First-principles data

CoPdNi2Ge4 in Pm, +1.5% uniaxial strain along [100], other dimensions held
functional: GGA-PBEsol
DOS within ~0.2 eV of EF: 0.319 states/eV per atom
E(ε) − E(0): 1.770 meV atom⁻¹
uniaxial stress (+ tensile, − compressive): 3.380 GPa

Cs4P2S5 in No. 8
functional: PET-OMat-S (machine-learned potential)
lowest optical-branch frequency at the BZ center (negative for an imaginary mode): 14.35 cm^-1

BiSb3STe5 in R3m
functional: LDA
E_form: -0.2 eV per atom

Cd5Zn3S7Se in No. 160
functional: LAK
remark: doubtful: it includes the strain energy of another functional's geometry
E_form: -1.0 eV per atom

Ga7AlP3As5 in No. 8, -3% uniaxial strain along [001]
functional: PET-OMAD-S (machine-learned potential)
E(ε) − E(0): 6.425 meV atom⁻¹
uniaxial stress (+ tensile, − compressive): -3.141 GPa

In2GaSe2S, 2D slab, +0.75% uniaxial strain along a shortest lattice vector
functional: HSE06@PBE
ionization potential: 6.5 eV

Ge3Si in P63mc, -2.4% biaxial strain in the (0001) plane
functional: GFN1-xTB (tight binding)
E(ε) − E(0): 13.85 meV atom⁻¹
mean in-plane stress (negative in compression): -4.051 GPa

rock-salt LiCl in Fm-3m, at 3 GPa
functional: PW91
remark: doubtful
hole effective mass mh* harmonically averaged over directions: 1.087 m_e

Zn2SSe in No. 160
functional: GLLB-SC
calculated band gap: 2.5 eV

B4SbP3 in P-43m
functional: PET-OMAD-S (machine-learned potential)
average volume per atom: 13 A^3/atom

Ge4SSe2Te in No. 6, +1% biaxial strain in the (001) plane, other dimensions held
functional: HSE06@PBE
calculated Eg^dir: 1.174 eV

WMoO4 in No. 8, at 3 GPa
functional: rev-vdW-DF2
average volume per atom: 11 A^3/atom

Li8HfO6 in No. 148, +3.6% biaxial strain in the (0001) plane, other dimensions held
functional: GGA-PBEsol
calculated Eg^dir: 5.027 eV

Ti3V2CN4 in No. 160, +3.6% shear strain between [0001] and [1-100]
functional: GGA-PBEsol
DOS within ~0.2 eV of EF: 0.483 states/eV per atom
E(ε) − E(0): 8.579 meV atom⁻¹
shear stress τ: 8.488 GPa

Nb2S5 in P2/m
functional: GGA-PBE
average volume per atom: 25 A^3/atom

8H-SiC, +0.8% biaxial strain in the (0001) plane
functional: GFN1-xTB (tight binding)
hole effective mass mh* harmonically averaged over directions: 0.889 m_e
E(ε) − E(0): 2.195 meV atom⁻¹
mean in-plane stress (negative in compression): 3.839 GPa
measured: unstrained SiC (phase not stated): hole mass 1 m_e

L12 Fe3Ni, at 3 GPa
functional: GGA-PBEsol
DOS within ~0.2 eV of EF: 1.105 states/eV per atom
mean Fermi velocity ⟨vF⟩: 2.767 10⁵ m/s
spin polarization P close to the Fermi level: -67.28 %
maximum atom-resolved spin moment: 2.651 μ_B

HfZrSe4 in P-4m2
functional: PET-OMat-S+D3(BJ) (machine-learned potential)
average volume per atom: 24 A^3/atom

Cd2SSe in No. 156
functional: GW (G₀W₀@PBEsol)
calculated Eg^dir: 1.333 eV

ScInGa2O6 in No. 146
functional: GGA-PBEsol
electron band mass: 0.30 m_e

AlB2-type NbB2, at 5 GPa
functional: SevenNet-0 (machine-learned potential)
average volume per atom: 9 A^3/atom

trigonal Te in No. 152, at 8 GPa
functional: PBE+D3
remark: doubtful: it relaxed to a cell whose proportions differ from the given one's by over 8%; without LO-TO splitting
top zone-centre optical mode: 136 cm^-1
measured: Te (trigonal, P3121) at ambient pressure: highest zone-centre phonon 140 cm⁻¹ (300 K, Raman scattering)

rock salt SrTe
functional: GW (G₀W₀@PBE)
calculated Eg^dir: 3.646 eV
measured: smallest direct gap 3.6 eV (optical spectroscopy)

SnMoS4 in No. 187
functional: PET-OMat-S+D3(BJ) (machine-learned potential)
E_form: -0.5 eV per atom

GaSc3N4 in P4/mmm
functional: PET-OMat-S (machine-learned potential)
VRH shear modulus G: 135.1 GPa
Young's modulus (Voigt–Reuss–Hill average): 327.6 GPa
elastic constant C11: 386.3 GPa
elastic constant C12: 57.16 GPa
elastic constant C13: 122.4 GPa
elastic constant C33: 335.2 GPa

pyrochlore Cd2Sb2O7, -2% biaxial strain in the (001) plane
functional: PET-OMat-S+D3(BJ) (machine-learned potential)
E(ε) − E(0): 9.306 meV atom⁻¹
mean in-plane stress (negative in compression): -6.029 GPa

Al3GaO6 in No. 146, -1% biaxial strain in the (0001) plane
functional: GGA-PBEsol
unit-cell parameter a: 4.784 angstrom
c-axis length: 13.20 angstrom
mass density: 4.698 g/cm³
mean nearest-neighbour distance: 1.862 angstrom
shortest O–neighbor distance in the first coordination shell: 1.857 angstrom
largest O–ligand distance in the first coordination shell: 2.084 angstrom

ZnSiO3 in Ibam, +0.5% uniaxial strain along [010]
functional: GGA-PBEsol
average volume per atom: 14 A^3/atom
measured: unstrained ZnSiO3 (C2/c): volume 11.05 Å³/atom (diffraction)

Ta3CN2 in No. 44
functional: GGA-PBEsol
mass density: 14.05 g/cm³
mean nearest-neighbour distance: 2.086 angstrom
unit-cell parameter a: 5.820 angstrom
b: 9.007 angstrom
c-axis length: 5.258 angstrom

TaSbO5 in No. 107, at 5 GPa
functional: PET-MAD-S 1.6 (machine-learned potential)
average volume per atom: 18 A^3/atom

orthorhombic Ni2Si, +2% uniaxial strain along [100]
functional: GGA-PBEsol
unit-cell parameter a: 5.004 angstrom
b: 3.682 angstrom
c-axis length: 6.967 angstrom
mass density: 7.526 g/cm³
mean nearest-neighbour distance: 2.295 angstrom
shortest Ni–neighbor distance in the first coordination shell: 2.279 angstrom
measured: Ni2Si (orthorhombic Co2Si-type, Pnma): a = 7.061, b = 4.992, c = 3.741 Å (300 K, Pbnm setting, powder x-ray diffraction, on the paper's own axes); unstrained Ni2Si (orthorhombic, Pnma): density 7.51 g/cm³ (calculated from X-ray lattice constants)

NbWMo2S5Se3, 2D slab, +1% biaxial strain in its plane
functional: GGA-PBE
remark: doubtful
workfunction: 5.6 eV